| Crystal | Space group | Case | experimental value | Theory | Result |
|---|---|---|---|---|---|
| Ba2H10Mg3 | C2/m | (10-1) surface plane | - | DFT (r2SCAN) | VBM depth below vacuum 5.3 eV |
| Sm2Ru5Ga9 | I4/mmm | (103) surface | - | DFT (r2SCAN) | vacuum work function 4.1 eV |
| MgO4Ru | P2/c | - | - | DFT (r2SCAN) | modulus of elasticity in shear 67 GPa; modulus of elasticity in tension 174 GPa |
| Ba2CoLa2O12Te2 | R-3 | - | ordered moment = 0.63 μB (for Co, 1.6 K, powder neutron diffraction), saturation moment per atom = 0.1105 μB (powder, in a saturating field, 1.3 K, pulsed-field magnetisation) | DFT (r2SCAN) | largest atomic magnetic moment 2.56 Bohr magnetons; magnetic polarization J 0.00 T; E(lowest non-FM order) − E(FM) -8 meV per magnetic atom |
| zincblende aluminium nitride | - | - | AlN (hexagonal, P63mc): formation enthalpy = -318 kJ/mol (298.15 K); AlN (wurtzite, P63mc): cohesive energy = 5.835 eV per atom | the RPA on formation and cohesion (on r2SCAN's orbitals) | cohesive energy in the random-phase approximation 5.59 eV per atom; formation energy E_f at the RPA level -1.591 eV per atom |
| FeH4Y | Cmcm | - | - | r2SCAN+rVV10 | total magnetic moment per atom 0.2 Bohr magnetons per atom |
| Al6FeSi2 | P-62m | - | - | DFT (r2SCAN) | modulus of elasticity in shear 65 GPa; modulus of elasticity in tension 161 GPa |
| F3Mg3N | Pm-3m | - | - | derived from diffusion Monte Carlo on cohesion (with LDA's fixed nodes) and from the RPA on formation and cohesion (on r2SCAN's orbitals) | RPA underestimation of the cohesive energy 0.17 eV per atom |
| Ag2O6TeZr | C2/m | - | - | r2SCAN+rVV10 | crystallographic density D_x 7.24 g cm⁻³; E_compound − E_competing phases -6 meV atom⁻¹; cohesive energy (E_coh) 4.84 eV per atom |
| Hf5TaC6 | C2/m | - | - | DFT (r2SCAN) | bulk modulus B_0 262 GPa |
| C22F14 | C2/m | (001) surface | C22F14 (P21/c): ionisation energy = 6.65 eV (film, 3.6 nm, (100) face, 295 K, UPS) | r2SCAN+rVV10 | VBM depth below vacuum 5.9 eV |
| LiSSb | P4/nmm | - | - | DFT (r2SCAN) | crystallographic density D_x 3.85 g cm⁻³; E_compound − E_competing phases 36 meV atom⁻¹; cohesive energy (E_coh) 3.18 eV per atom; Fermi-level density of states 0.09 per eV per atom |
| YPt2Si | Pnma | - | - | DFT (r2SCAN) | E_form -1.2 eV per atom |
| cobalt(IV) oxide | C2/m | - | - | spin-polarised G0W0@HSE06 (with PBEsol+U's spin-orbit coupling added) | conduction band edge spin splitting (HSE06+G0W0 with SOC) 0.00 eV; fundamental gap from one-shot GW on top of HSE06 including spin–orbit effects 1.99 eV; separation between the CBM and the lowest empty d state in spin-orbit-corrected one-shot GW starting from HSE06 0.00 eV |
| SbSc4Te3 | I4/mmm | - | - | DFT (r2SCAN) | crystallographic density D_x 5.56 g cm⁻³; E_compound − E_competing phases 52 meV atom⁻¹; cohesive energy (E_coh) 4.44 eV per atom; Fermi-level density of states 0.58 per eV per atom |
| Li2O6TeTi | Pnn2 | - | - | DFT (r2SCAN) | bulk modulus B_0 112 GPa |
| BLiO4Si | I-4 | (100) surface plane | - | r2SCAN+rVV10 | surface energy 1.4 J m⁻² |
| HfMnSb2 | P-3m1 | - | - | DFT (r2SCAN) | modulus of elasticity in shear 43 GPa; modulus of elasticity in tension 106 GPa |
| caesium metaborate | R-3c | - | - | hybrid DFT (HSE06) | computed smallest valence-to-conduction band separation at the same k-point 5.51 eV |
| Ge2Ni5Th | Immm | NSP calculation | - | DFT (r2SCAN) | average volume per atom 14 Å3/atom |
| CeCuIn | P-62m | - | - | DFT (r2SCAN) | average volume per atom 23 Å3/atom |
| AgGaS5Zn3 | C2221 | - | - | hybrid DFT (HSE06) | computed bandgap 2.8 eV |
| NaO3PbRb | C2/c | - | - | HSEsol | computed bandgap 2.8 eV |
| La3MoO6 | R-3 | - | - | r2SCAN+U | E_form -3.3 eV per atom |